Calculated properties

PET-OMAD-S (machine-learned potential) run on InGa2As3 (C2/m) finished: isotropic average of the lattice thermal conductivity tensor at 300 K = 9.480 W m-1 K-1, mean phonon thermal conductivity κ_ph at 300 K, excluding phonon-isotope scattering = 9.521 W m-1 K-1
PBEsol run on Cu₂InYO₄ (P-6m2, hexagonal), 2 + 2 superlattice finished: isotropic average of the lattice thermal conductivity tensor at 300 K = 7.967 W m-1 K-1, phonon thermal conductivity perpendicular to the c-axis at 300 K = 7.711 W m-1 K-1, lattice thermal conductivity κ_L along c at 300 K = 8.479 W m-1 K-1, mean phonon thermal conductivity κ_ph at 300 K, excluding phonon-isotope scattering = 8.021 W m-1 K-1
PBEsol run on CdHgS2 (P3m1), 4 + 4 superlattice finished: isotropic average of the lattice thermal conductivity tensor at 300 K = 2.253 W m-1 K-1, phonon thermal conductivity perpendicular to the c-axis at 300 K = 2.569 W m-1 K-1, mean phonon thermal conductivity κ_ph at 300 K, excluding phonon-isotope scattering = 2.301 W m-1 K-1
r2SCAN run on Mg₂SrAsP (P-3m1, trigonal), 2 + 2 superlattice finished: isotropic average of the lattice thermal conductivity tensor at 300 K = 6.542 W m-1 K-1, phonon thermal conductivity perpendicular to the c-axis at 300 K = 7.277 W m-1 K-1, lattice thermal conductivity κ_L along c at 300 K = 5.071 W m-1 K-1, mean phonon thermal conductivity κ_ph at 300 K, excluding phonon-isotope scattering = 6.635 W m-1 K-1
PET-OMat-S (machine-learned potential) run on Mg3ZnO4 (Imm2), at 12 GPa finished: isotropic average of the lattice thermal conductivity tensor at 300 K = 32.44 W m-1 K-1, mean phonon thermal conductivity κ_ph at 300 K, excluding phonon-isotope scattering = 34.02 W m-1 K-1
r2SCAN run on diamond cubic Sn finished: isotropic average of the lattice thermal conductivity tensor at 300 K = 22.60 W m-1 K-1, mean phonon thermal conductivity κ_ph at 300 K, excluding phonon-isotope scattering = 23.91 W m-1 K-1; vs experiment: Sn (β (white), I41/amd): thermal conductivity 62.8 W/(m K) (293 K)
PBEsol run on beta-SiC finished: isotropic average of the lattice thermal conductivity tensor at 300 K = 473.0 W m-1 K-1, mean phonon thermal conductivity κ_ph at 300 K, excluding phonon-isotope scattering = 551.4 W m-1 K-1; vs experiment: thermal conductivity 340 W/(m K) (290 K, handbook value)
PET-OMAD-S (machine-learned potential) run on Cd3S2Te (Imm2) finished: isotropic average of the lattice thermal conductivity tensor at 300 K = 5.570 W m-1 K-1, mean phonon thermal conductivity κ_ph at 300 K, excluding phonon-isotope scattering = 5.685 W m-1 K-1
PET-MAD-S 1.6 (machine-learned potential) run on zinc-blende InP, +1.6% uniaxial strain along [110] finished: isotropic average of the lattice thermal conductivity tensor at 300 K = 70.20 W m-1 K-1, mean phonon thermal conductivity κ_ph at 300 K, excluding phonon-isotope scattering = 70.83 W m-1 K-1; vs experiment: unstrained InP (zincblende, F-43m): thermal conductivity 70 W/(m K) (298 K)
PET-OMat-S (machine-learned potential) run on ZnKP (P4/nmm, tetragonal) finished: isotropic average of the lattice thermal conductivity tensor at 300 K = 2.646 W m-1 K-1, phonon thermal conductivity perpendicular to the c-axis at 300 K = 3.338 W m-1 K-1, lattice thermal conductivity κ_L along c at 300 K = 1.260 W m-1 K-1, mean phonon thermal conductivity κ_ph at 300 K, excluding phonon-isotope scattering = 2.669 W m-1 K-1
PET-OMat-S (machine-learned potential) run on ordered Si₀.₈₇₅Sn₀.₁₂₅ (I-42m, tetragonal) finished: isotropic average of the lattice thermal conductivity tensor at 300 K = 36.66 W m-1 K-1, phonon thermal conductivity perpendicular to the c-axis at 300 K = 39.05 W m-1 K-1, lattice thermal conductivity κ_L along c at 300 K = 31.89 W m-1 K-1, mean phonon thermal conductivity κ_ph at 300 K, excluding phonon-isotope scattering = 39.78 W m-1 K-1
rev-vdW-DF2 run on BSF (R3m, rhombohedral) (remark: doubtful: two programs disagree under rev-vdW-DF2) finished: isotropic average of the lattice thermal conductivity tensor at 300 K = 22.28 W m-1 K-1, phonon thermal conductivity perpendicular to the c-axis at 300 K = 32.21 W m-1 K-1
r2SCAN+D3(BJ) run on BeSe (P-3m1, trigonal) (remark: doubtful: two programs disagree under rev-vdW-DF2) finished: isotropic average of the lattice thermal conductivity tensor at 300 K = 40.25 W m-1 K-1, phonon thermal conductivity perpendicular to the c-axis at 300 K = 59.17 W m-1 K-1, mean phonon thermal conductivity κ_ph at 300 K, excluding phonon-isotope scattering = 46.94 W m-1 K-1
PBEsol run on delafossite LaCuO2 (R-3m) finished: isotropic average of the lattice thermal conductivity tensor at 300 K = 13.70 W m-1 K-1, phonon thermal conductivity perpendicular to the c-axis at 300 K = 12.12 W m-1 K-1, lattice thermal conductivity κ_L along c at 300 K = 16.85 W m-1 K-1, mean phonon thermal conductivity κ_ph at 300 K, excluding phonon-isotope scattering = 13.76 W m-1 K-1
PET-OMat-S (machine-learned potential) run on chalcopyrite CdSiP₂ finished: isotropic average of the lattice thermal conductivity tensor at 300 K = 11.78 W m-1 K-1, phonon thermal conductivity perpendicular to the c-axis at 300 K = 12.10 W m-1 K-1, lattice thermal conductivity κ_L along c at 300 K = 11.14 W m-1 K-1, mean phonon thermal conductivity κ_ph at 300 K, excluding phonon-isotope scattering = 12.12 W m-1 K-1; vs experiment: thermal conductivity 13.6 W/(m K) (295 K), thermal conductivity 13.6 W/(m K) (chalcopyrite, single crystal)
PET-MAD-S 1.6+D3(BJ) (machine-learned potential) run on In2GaP2As (I-4m2), +3% biaxial strain in the (001) plane finished: isotropic average of the lattice thermal conductivity tensor at 300 K = 20.63 W m-1 K-1, phonon thermal conductivity perpendicular to the c-axis at 300 K = 23.26 W m-1 K-1, mean phonon thermal conductivity κ_ph at 300 K, excluding phonon-isotope scattering = 20.75 W m-1 K-1